DFT results

Q: What does r²SCAN give for Sc2Zr10Ga4C7I (R-3m)?
A: The atomic volume is 16.6 Å^3/atom.

Task: estimate the r²SCAN result for NbAgO3 (C2/m).
Answer: calculated bandgap energy 2.08 eV
Experimentally, NbAgO3 (Pbcm) has a band gap of 2.8 eV (polycrystal, UV-vis absorption).

Task: estimate the r²SCAN+rVV10 result for TaHS2 (P6_3/mmc).
Answer: energy barrier for interlayer sliding 1.89 meV/Å² and interlayer slip barrier (harder-to-shear interface if there are two) 1.89 meV/Å²

Q: What does r²SCAN give for W3B2 (P4/mbm)?
A: The atomic volume is 11.5 Å^3/atom.

Q: What does r²SCAN give for Ir4Mn (P2_1/c)?
A: The net magnetization is 0.00 Bohr magnetons per atom.

Task: estimate the the study of doping limits (r²SCAN, against HSE06's band edges) result for ZnCdSi2As4 (I-42m).
Answer: p-type Fermi-level pinning energy above the valence-band maximum -0.30 eV and n-type doping limit (E_CBM − EF) -0.10 eV

Task: estimate the r²SCAN+rVV10 result for TlGd4Al3Ta2O16 (Pc).
Answer: atomic volume 12.0 Å^3/atom

Q: What does r²SCAN give for the (110) surface of MoPt2-type VPt2 (Immm)?
A: The WF is 5.01 eV.